DFT results

ordered Sr0.5Ca0.5O2 in C2, no. 5, biaxially strained by +1.5% in the (001) plane; DFT-PBEsol (remark: without LO-TO splitting); top optical phonon: 874 cm-1
TiAl2 in P6222; DFT-PBEsol (remark: without LO-TO splitting); top optical phonon: 341 cm-1
scandium oxide in C2/m, no. 12; DFT (LDA) (remark: without LO-TO splitting); top optical phonon: 687 cm-1; vs lab value: Sc2O3 (Ia-3): highest zone-centre phonon 669 cm⁻¹ (powder, Raman)
Al2In2PAsSb2 in Cm, no. 8, -0.5% uniaxial deformation along [100]; DFT-HSE06 (remark: without LO-TO splitting); top optical phonon: 358 cm-1
C in Fd-3m, +1.12% shear strain between [001] and [110]; N12 (remark: without LO-TO splitting); top optical phonon: 1307 cm-1; vs lab value: unstrained C (diamond, Fd-3m): highest zone-centre phonon 1332 cm⁻¹ (single crystal, Raman)
KLiCu2Br4 in I222, no. 23, -0.5% uniaxial deformation along [010]; DFT-r2SCAN (remark: without LO-TO splitting); top optical phonon: 303 cm-1
rhodium in P6_3/mmc, no. 194; DFT-r2SCAN (remark: without LO-TO splitting); top optical phonon: 246 cm-1
ordered HgS0.5Se0.5 in Pmn2_1, no. 31; DFT-PBEsol (remark: without LO-TO splitting); top optical phonon: 258 cm-1